[PBE+D4] beta-GaSe (P63/mmc), sheet, 1 layer: calculated bandgap energy = 2.06 eV; vs observed: GaSe (P63/mmc): band gap = 2.3 eV (film, 3 layers, 77 K, scanning tunnelling spectroscopy)
[PET-OMat-S (machine-learned potential)] Sc2AlN3 (P-3m1, no. 164), neutral scandium on the aluminum site, 24-atom cell, from the pure elements: defect formation energy = -1.21 eV
[PBE] zinc-blende GaP (F-43m, no. 216), neutral vacant phosphorus site, 32-atom cell (remark: doubtful): total magnetization of the cell = 0.333 Bohr magnetons, highest spin moment of any atom = 0.049 Bohr magnetons
[PBEsol] CoTiO3 (R-3, no. 148), (0001) surface, 18.4 Å film: surface energy per unit area = 0.90 J/m²
[LAK] PbSiC2 (P-4m2, no. 115), silicon-site indium, 1 in 8 (remark: doubtful: it includes the strain energy of another functional's geometry): substitutional energy = 1.89 eV
[LDA] Ge4S2SeTe (Pm, no. 6), nanosheet, 1 layer: cleaving energy = 0.57 J/m²
[PBE0@PBE] MgZnO2 (R-3m, no. 166): calculated minimum direct band gap = 5.255 eV; vs observed: MgZnO2 (alloy, P63mc): band gap = 4.5 eV (film)
[PBE] InGaS3 (R32), (10-10) surface, 7.4 Å film: EA = 4.79 eV
[PBE] LaCuSb2 (P4/nmm), (100) surface, 6.6 Å film: E_vac − EF = 3.99 eV
[PBE] NiMn (R-3m), (10-10) surface, 7.7 Å film (remark: doubtful): E_vac − EF = 4.22 eV
[MACE-MPA-0 (machine-learned potential)] zinc-blende HgSe (F-43m), Cl substituting for Se, 1 in 16: substitutional energy = -0.47 eV
[PBEsol] CoAg (R-3m), (11-20) surface, 6.7 Å film: density of electronic states g(E) within roughly 0.2 eV on either side of the Fermi level = 1.051 states/eV per atom, spin polarisation near the Fermi level = -70.74 %, highest spin moment of any atom = 1.838 Bohr magnetons
[PBE] VTaC2 (R-3m, no. 166), (11-20) surface, 7.7 Å film: E_vac − EF = 4.04 eV
[PBEsol] B6C3SeS2, neutral sulfur on the boron site (3-fold site) in a sheet, 36-atom cell (remark: doubtful): E_vac − EF = 3.32 eV
[PBEsol] monoclinic InTaO4: ε(0) = 18.1
[LDA] orthorhombic NiGe (Pnma) (remark: doubtful: it includes the strain energy of another functional's geometry): enthalpy of formation = -0.30 eV/atom
[PBEsol] InGaAlAs3 (Imm2): hole conductivity effective mass (directional harmonic mean) = 0.086 m_0
[r2SCAN] half-Heusler ScPtBi: atomic volume = 22.8 A^3/atom
[r2SCAN] Ru4Co3 (R-3m), (11-20) surface, 5.2 Å film: density of electronic states g(E) within roughly 0.2 eV on either side of the Fermi level = 1.128 states/eV per atom, spin polarisation near the Fermi level = -5.42 %, highest spin moment of any atom = 1.950 Bohr magnetons
[PET-OMat-S (machine-learned potential)] GeSi7 (R3m, no. 160), silicon-site indium (site 1 of 7), 1 in 28: substitutional energy = 1.21 eV
[PBE] Na2LiGa3S3Se3 (P31m, no. 157), (10-10) surface, 11.1 Å film (remark: doubtful: the cells may differ in a second way, such as a distortion that only some of them made, so their differences needn't come from the stated change): IP = 6.02 eV
[PBEsol] CoPd2Ni (Cmmm): density = 10.86 g/cc, mean distance to the closest neighbouring atom = 2.593 angstrom, unit-cell edge length a = 5.295 angstrom, b lattice parameter = 14.43 angstrom, lattice parameter c = 2.646 angstrom, average distance d_avg from Pd to the 12 nearest atoms = 2.615 angstrom
[HSE06] 3R-MoSSe (R3m), sheet, 3 layers (remark: doubtful): IP = 6.16 eV
[LAK] FeSi-type OsSi, (001) surface, 7.2 Å film (remark: doubtful: it includes the strain energy of another functional's geometry): surface energy per unit area = 2.56 J/m²
[LDA] InAlO3 (P63/mmc, no. 194), neutral vacant aluminum site, 30-atom cell: calculated max. energy gap near EF = 2.225 eV, calculated energy separation between the highest filled and lowest empty states = 0.000 eV
[PBE] InBi (P4/nmm, no. 129): density of electronic states g(E) within roughly 0.4 eV on either side of the Fermi level = 0.358 states/eV per atom
[SevenNet-0 (machine-learned potential)] AgCuGa2Se4 (I-4, no. 82), neutral vacant copper site, 32-atom cell, from the pure elements: defect formation energy = 0.23 eV
[PBE+SOC] Bi, (11-20) film, about 9 Å thick (remark: doubtful): density of electronic states g(E) within roughly 0.2 eV on either side of the Fermi level = 0.325 states/eV per atom
[PBE] Nb3W2Mo (P3m1, no. 156), (11-20) surface, 9.1 Å film: E_vac − EF = 4.48 eV
[PBEsol] Pb3CdSe2Te2 (R3m, no. 160), selenium-site antimony (next to 6 Pb), 12.5% Sb (remark: doubtful: the moment doesn't fit the electron count, so bands are partly filled on this k-mesh): total magnetization of the cell = 0.519 Bohr magnetons, highest spin moment of any atom = 0.068 Bohr magnetons
[PBEsol] MgCrPCl (Pmm2, no. 25): density of electronic states g(E) within roughly 0.4 eV on either side of the Fermi level = 0.372 states/eV per atom, spin polarisation near the Fermi level = 98.82 %, highest spin moment of any atom = 3.524 Bohr magnetons
[HSE06@PBE] InGaN2 (P3m1), (11-20) surface, 10.1 Å film: calculated minimum direct band gap = 1.663 eV; vs observed: In0.5Ga0.5N (alloy, wurtzite, P63mc): band gap = 1.75 eV (film, 295 K, optical absorption)